Calculated properties

## BaBeO4Si (Cm, no. 8)
r2SCAN results
lattice constant a: 8.803 Å
lattice constant b: 5.241 Å
lattice constant c: 5.024 Å
density: 4.139 g/cm³
mean distance to the nearest neighbour: 1.771 Å
β of the conventional cell: 124.4 °

## GeTa2V3 (R-3m, no. 166)
r2SCAN results
lattice constant a: 4.958 Å
lattice constant c: 12.64 Å
density: 10.88 g/cm³
mean distance to the nearest neighbour: 2.634 Å

## IrMg2Si2 (P4/mbm, no. 127)
r2SCAN results
lattice constant a: 6.216 Å
lattice constant c: 4.162 Å
density: 6.132 g/cm³
mean distance to the nearest neighbour: 2.488 Å

## NbSe4Ti (P2/m, no. 10), under biaxial strain of +2% in the (001) plane
r2SCAN+D3(BJ) results
lattice constant a: 6.205 Å
lattice constant b: 3.573 Å
lattice constant c: 6.081 Å
density: 5.625 g/cm³
mean distance to the nearest neighbour: 2.576 Å
shortest distance from Ti to its first shell of neighbours: 2.566 Å

## Ag2CaZn2 (I4/mmm, no. 139)
PBEsol results
lattice constant a: 4.171 Å
lattice constant c: 11.17 Å
density: 6.608 g/cm³
mean distance to the nearest neighbour: 2.655 Å

## Cu3N (Pm-3m, no. 221), -1.5% axial strain in the [111] direction
HSE06 results
lattice constant a: 3.815 Å
density: 6.121 g/cm³
mean distance to the nearest neighbour: 1.908 Å
shortest distance from N to its first shell of neighbours: 1.908 Å
longest distance from N to its first shell of neighbours: 1.908 Å
mean transverse strain: 0.625 %
observed: unstrained Cu3N (D0_9, Pm-3m): density = 5.84 g/cm³; unstrained Cu3N (anti-ReO3, Pm-3m): a = 3.817 Å

## open-framework Si (Si24), under biaxial strain of -1% in the (010) plane
HSE06 results
lattice constant a: 3.791 Å
lattice constant b: 10.73 Å
lattice constant c: 12.56 Å
density: 2.190 g/cm³
mean distance to the nearest neighbour: 2.334 Å
shortest distance from Si to its first shell of neighbours: 2.333 Å
observed: Si (Cmcm): a = 3.815, b = 10.684, c = 12.628 Å (single crystal, 100 K, single-crystal X-ray diffraction, on the paper's own axes); unstrained Si (Si24, Cmcm): density = 2.163 g/cm³

## CaIn2O6Sn (R3, no. 146), under an applied pressure of 9 GPa
HSE06 results
lattice constant a: 5.447 Å
lattice constant c: 14.38 Å
density: 6.533 g/cm³
mean distance to the nearest neighbour: 2.075 Å
shortest distance from Ca to its first shell of neighbours: 2.211 Å
longest distance from Ca to its first shell of neighbours: 2.391 Å